PBE+D3(BJ) run on TiSSe (P-3m1) finished: crystal density = 4.461 g/cc, average distance from each atom to its closest neighbor = 2.468 Å, lattice constant a = 3.381 Å, unit-cell parameter c = 11.95 Å, average Ti-site bond length (6 nearest neighbors) = 2.495 Å
LDA run on zinc-blende GaP (F-43m), +2% uniaxial strain along [110], other dimensions held (remark: doubtful) finished: m_e* = 0.31 m₀ [experimental value: unstrained GaP (F-43m): electron mass = 0.35 m_e (298 K)]
PBEsol run on AlScO3 (Pm-3m) finished: formation enthalpy = -2.94 eV per atom
PBE run on ordered Mg0.6Zn0.4O (R-3m, No. 166) finished: m_e* = 0.31 m₀
PBE0 run on HfGeO4 (hafnium germanate) (C2/m, No. 12) finished: calculated minimum direct band gap = 6.452 eV
WC run on ordered Ca0.5Sr0.5HfO3 (P4/mmm, No. 123) (remark: doubtful: it includes the strain energy of another functional's geometry) finished: formation enthalpy = -3.57 eV per atom
PBEsol run on ordered In0.25Ga0.5Al0.25P (P-4m2, No. 115), +4.5% uniaxial strain along [001], other dimensions held finished: average distance from each atom to its closest neighbor = 2.423 Å, minimum distance from Ga to its nearest neighbors = 2.400 Å, d_max from Ga to its first coordination shell = 2.412 Å
PW91 run on CuMnO2 (P4/mmm, No. 123), at 6 GPa finished: magnetic moment = 0.00 Bohr magnetons per atom
PET-OMat-S (machine-learned potential) run on Y3In2Ga3 (P-6m2, No. 187) finished: arithmetic mean of the Voigt and Reuss shear moduli = 23.14 GPa, polycrystalline Young's modulus (Hill) = 59.74 GPa, c11 = 68.40 GPa, c12 = 34.63 GPa, c13 = 32.28 GPa, c33 = 97.22 GPa
PBE run on TaC (tantalum monocarbide) (P6_3/mmc, No. 194) finished: mean atomic volume = 11.8 Å3/atom [experimental value: TaC (Fm-3m): volume = 11.04 Å³/atom (diffraction)]
PBE0@PBE run on BiSbSeTe2, ultrathin sheet, -1.5% biaxial strain in its plane (remark: doubtful) finished: electron affinity (EA) = 3.74 eV
GW (G₀W₀@PBE) run on PbAl2HfO6 (P4/mmm, No. 123), at 6 GPa finished: calculated band-gap energy = 3.41 eV
PBE+D3(BJ) run on AlSb (aluminum antimonide), -2.4% uniaxial strain along [110] finished: lowest ω_opt(Γ) (< 0 if imaginary) = 318.8 cm⁻¹, mean clamped-ion dielectric constant = 11.68 [experimental value: unstrained AlSb (F-43m): electronic permittivity = 10.2 (optical dielectric constant)]
LDA run on Ge5Si (P3m1, No. 156) (remark: doubtful: it includes the strain energy of another functional's geometry) finished: formation enthalpy = 0.01 eV per atom
PET-OMat-S+D3(BJ) (machine-learned potential) run on Y2Mn2O7 (Fd-3m), -2.25% uniaxial strain along [001], other dimensions held finished: energy relative to the unstrained structure = 5.903 meV per atom, applied uniaxial stress (σ > 0 for tension) = -7.583 GPa
PBE run on C15 YFe2 (Fd-3m), -3% biaxial strain in the (111) plane finished: mean atomic volume = 15.5 Å3/atom